Computed values

- MgZn2Se3 [No. 186]: PET-MAD-S 1.6 (machine-learned potential) minimum optical phonon frequency ω_min at the Γ point (imaginary modes negative) 27.58 cm^-1, average lattice thermal conductivity at room temperature 13.19 W/mK, κ_lat ⊥ c at room temperature 14.28 W/mK, phonon thermal conductivity along the c-axis at room temperature 11.00 W/mK, orientation-averaged phonon thermal conductivity at room temperature for isotopically pure material 14.03 W/mK; vs observed: MgZn2Se3 (alloy, P63mc): thermal conductivity 2.287 W/(m K) (295 K, photopyroelectric calorimetry)
- CaMnF6 [R-3m], on the lattice of SrMnF6: r²SCAN minimum optical phonon frequency ω_min at the Γ point (imaginary modes negative) -89.74 cm^-1